First-principles data

[vdW-DF-cx] orthorhombic cobalt monophosphide: elastic tensor component C33 = 340 GPa, elastic tensor component C44 = 122 GPa, elastic tensor component C66 = 128 GPa
[AM05] fluorite-type strontium chloride: elastic tensor component C33 = 68.5 GPa, elastic tensor component C44 = 9.5 GPa, elastic tensor component C66 = 9.5 GPa; vs measured: C44 = 9.45 GPa (fluorite, single crystal, 300 K, ultrasonic)
[optB86b-vdW] γ-Ge3N4 [Fd-3m]: elastic tensor component C33 = 362 GPa, elastic tensor component C44 = 219 GPa, elastic tensor component C66 = 219 GPa
[DFT-r2SCAN] karrooite (magnesium dititanate): elastic tensor component C33 = 269 GPa, elastic tensor component C44 = 82.4 GPa, elastic tensor component C66 = 55.3 GPa
[DFT-r2SCAN] zinc-blende copper(I) bromide: elastic tensor component C33 = 57.9 GPa, elastic tensor component C44 = 17.1 GPa, elastic tensor component C66 = 17.1 GPa; vs measured: C44 = 14.7 GPa
[DFT-HSE06] hexagonal ReB4 (rhenium tetraboride) [P63/mmc, #194]: elastic tensor component C33 = 1094 GPa, elastic tensor component C44 = 207 GPa, elastic tensor component C66 = 246 GPa
[PBE+D3] monoclinic Ca4GdO(BO3)3 (GdCOB) [Cm, #8]: elastic tensor component C33 = 159 GPa, elastic tensor component C44 = 27.8 GPa, elastic tensor component C66 = 50.6 GPa
[MS2] hexagonal rhenium diboride [P63/mmc, #194]: elastic tensor component C33 = 1079 GPa, elastic tensor component C44 = 278 GPa, elastic tensor component C66 = 256 GPa; vs measured: C33 = 1023 GPa (hexagonal ReB2 type, 295 K, resonant ultrasound spectroscopy), C44 = 269 GPa (hexagonal ReB2 type, 295 K, resonant ultrasound spectroscopy), C66 = 241 GPa (hexagonal ReB2 type, 295 K, resonant ultrasound spectroscopy)
[HSEsol] rock-salt ZrC [Fm-3m]: elastic tensor component C33 = 521 GPa, elastic tensor component C44 = 176 GPa, elastic tensor component C66 = 176 GPa; vs measured: C44 = 159.3 GPa (rock salt, single crystal)
[optB86b-vdW] cubic Be2C (beryllium carbide) [Fm-3m, #225]: elastic tensor component C33 = 575 GPa, elastic tensor component C44 = 207 GPa, elastic tensor component C66 = 207 GPa
[DFT-PBE] AuIn2 [Fm-3m]: elastic tensor component C33 = 76.7 GPa, elastic tensor component C44 = 19.4 GPa, elastic tensor component C66 = 19.4 GPa
[LAK] orthorhombic BaMnF4 (barium manganese fluoride) [Cmc21, #36]: elastic tensor component C33 = 72.4 GPa, elastic tensor component C44 = 22.0 GPa, elastic tensor component C66 = 24.3 GPa
[r²SCAN+D3] FeAl [Pm-3m]: elastic tensor component C33 = 270 GPa, elastic tensor component C44 = 116 GPa, elastic tensor component C66 = 154 GPa
[DFT-PBEsol] cyanospinel potassium tetracyanozincate: elastic tensor component C33 = 26.0 GPa, elastic tensor component C44 = 3.8 GPa, elastic tensor component C66 = 3.8 GPa
[PBE+D3] C16 NiZr2: elastic tensor component C33 = 174 GPa, elastic tensor component C44 = 28.4 GPa, elastic tensor component C66 = 10.2 GPa; vs measured: C33 = 147 GPa (CuAl2 (C16) type), C44 = 23.99 GPa (single crystal, 293 K), C66 = 9.66 GPa (single crystal, 293 K)
[RPBE] tetragonal LiGdF4 (lithium gadolinium fluoride) [I41/a, #88]: elastic tensor component C33 = 122 GPa, elastic tensor component C44 = 31.2 GPa, elastic tensor component C66 = 24.0 GPa